Calculated properties

CdHg5Te6 (space group Pm, monoclinic); hybrid DFT (HSE06); calculated occupied-unoccupied gap 0.104 eV
FeNbGe2 (space group P4/nmm, tetragonal), Ti on the Nb site, 1/8 substitution; PBEsol+DMFT; maximum long-time d-shell magnetic moment in the paramagnetic phase 1.927 μ_B; instantaneous d-shell moment (maximum over sites) 2.395 μ_B
Ti2GaC MAX phase (space group P63/mmc), As substituting for Ga, 1 in 8; DFT-PBEsol; density of electronic states g(E) within roughly 0.4 eV on either side of the Fermi level 0.356 states/eV per atom
Hf4GeC2Bi (space group P-6m2); DFT-PBEsol (remark: without LO-TO splitting); highest-frequency Γ mode without LO–TO splitting 594 1/cm
Hf3Si2 (space group P4/mbm, tetragonal); AM05+U; density of electronic states g(E) within roughly 0.4 eV on either side of the Fermi level 0.649 states/eV per atom
Sr3PdGa3 (space group P-1), neutral Sr vacancy (next to 5 Ga and 3 Pd), 28-atom cell; hybrid DFT (HSE06); density of electronic states g(E) within roughly 0.4 eV on either side of the Fermi level 0.579 states/eV per atom
Mg2C3 (space group Pnnm), Ni substituting for Mg, 12.5% Ni; DFT-PBEsol (remark: doubtful: the moment doesn't fit the electron count, so bands are partly filled on this k-mesh); cell spin magnetic moment 1.549 μ_B; maximum local spin moment 0.862 μ_B
Zr3NiO (space group Cmcm, orthorhombic), Si on the Ni site, 1/6 substitution; DFT (r2SCAN); cell length a 3.381 Å; lattice parameter b 10.97 Å; c-axis lattice parameter 8.706 Å; ⟨d_NN⟩ (dopant site, 6-fold coordination) 2.707 Å; ΔV/V (per-atom volumes) 0.698 %
Ti4Ru2NiAl9 (space group P4mm), neutral Ti vacancy (site 4 of 4), 32-atom cell; HSE12s; density of electronic states g(E) within roughly 0.4 eV on either side of the Fermi level 0.467 states/eV per atom
TaPd2 (space group Immm), (100) surface, 4.3 Å film; r2SCAN+SOC (remark: doubtful: it includes the strain energy of another functional's geometry); surface energy σ 2.36 J/m2
Ca3Cu2O4Cl2 (space group I4/mmm, tetragonal), P on the O site, 25% P doping; LAK; density of electronic states g(E) within roughly 0.4 eV on either side of the Fermi level 0.326 states/eV per atom
KLaGeS4 (space group P21), neutral S vacancy (site 4 of 4), 28-atom cell; hybrid DFT (HSE06); calculated maximum gap around the Fermi energy 3.168 eV; calculated occupied-unoccupied gap 3.168 eV [observed: undoped KLaGeS4 (monoclinic, P21): band gap 3.4 eV]
Hf2Al2Si2C5 (space group R3m), Pb substituting for Al (3-fold site), 1 in 8; r2SCAN+SOC; density of electronic states g(E) within roughly 0.4 eV on either side of the Fermi level 0.203 states/eV per atom
HfAuAl (space group P-62m), (10-10) surface, 5.8 Å film; v2-sregTM; work function φ 3.97 eV
Y5Ru2Au (space group Fmmm, orthorhombic), neutral antisite Y on the Ru sublattice (site 2 of 2), supercell size: 32 atoms, reference: pure elements; SevenNet-0 (machine-learned potential); ΔE_f 1.88 eV
BaMnN3 (space group Cmcm, orthorhombic); DFT-PBEsol; volume 14.3 Å³ per atom
InGa6Sb7 (space group P1, triclinic); hybrid DFT (HSE06); calculated maximum gap around the Fermi energy 0.627 eV; calculated occupied-unoccupied gap 0.627 eV
Hf3Cu2Zn3 (space group P-62m, hexagonal), neutral Cu vacancy, 24 atoms/cell; HISS; density of electronic states g(E) within roughly 0.4 eV on either side of the Fermi level 0.597 states/eV per atom
La3LuNi4Sn2 (space group Amm2); PET-OMat-S (machine-learned potential); volume 21.6 Å³ per atom
Ga5Al2P4Sb3 (space group Cm, monoclinic), Ge on the Sb site (site 2 of 3), 1/9 substitution; DFT (LDA) (remark: doubtful); cell spin magnetic moment 0.323 μ_B; maximum local spin moment 0.049 μ_B
Ga2AlSb3(100) surface (space group Cmc2_1, orthorhombic), 19.4 Å thick layer; DFT (r2SCAN); calculated smallest direct gap 1.142 eV
BaLaAgS3 (space group Cmcm, orthorhombic), Bi on the S site (5-fold site), 1/18 substitution; DFT (r2SCAN); energy of substitution 3.42 eV
AgCu6In (space group P-6m2), Fe substituting for Cu (site 1 of 2), 1 in 18; hybrid DFT (HSE06); density of electronic states g(E) within roughly 0.4 eV on either side of the Fermi level 0.218 states/eV per atom; spin polarization near E_F -9.87 %; cell spin magnetic moment 3.36 μ_B; maximum local spin moment 3.354 μ_B
Mo2Cr3Fe (space group R-3m, rhombohedral), Pb on the Mo site, 1/8 substitution; DFT (LDA) (remark: doubtful: the result may owe much to the strain of another method's geometry); cell spin magnetic moment 2.066 μ_B; maximum local spin moment 0.429 μ_B
Na2LiPSe4 (space group I-4), (100) surface, 14.2 Å film; HISS; electron affinity χ 3.65 eV
thortveitite (Sc2Si2O7) (space group C2/m, monoclinic), Cu on the Si site, 16.7% Cu doping; DFT (r2SCAN); cell length a 6.501 Å; lattice parameter b 8.583 Å; c-axis lattice parameter 4.746 Å; ⟨d_NN⟩ (dopant site, 4-fold coordination) 1.809 Å; ΔV/V (per-atom volumes) 1.604 %
NiCl2 (space group P63mc); MGGAC; calculated maximum gap around the Fermi energy 2.809 eV; calculated occupied-unoccupied gap 2.809 eV [observed: NiCl2 (R-3m): band gap 4.7 eV (single crystal, 100 K, photoconductivity)]
YPo (space group Fm-3m); DFT (r2SCAN); density of electronic states g(E) within roughly 0.4 eV on either side of the Fermi level 0.624 states/eV per atom
GeO2(100) surface (space group C2/m, monoclinic), 13.7 Å thick layer; hybrid DFT (HSE06); surface energy σ 0.76 J/m2
IrIn3(110) surface (space group Pnma, orthorhombic), 8.3 Å thick layer; PET-OMAD-S (machine-learned potential); surface energy σ 0.91 J/m2
Sr2AuCu (space group P21/m), Hf substituting for Sr (next to 3 Au and 4 Cu), 1 in 16; WC (remark: doubtful: it includes the strain energy of another functional's geometry); energy of substitution 1.70 eV
CaZnGe (space group P31m); TM; density of electronic states g(E) within roughly 0.4 eV on either side of the Fermi level 0.150 states/eV per atom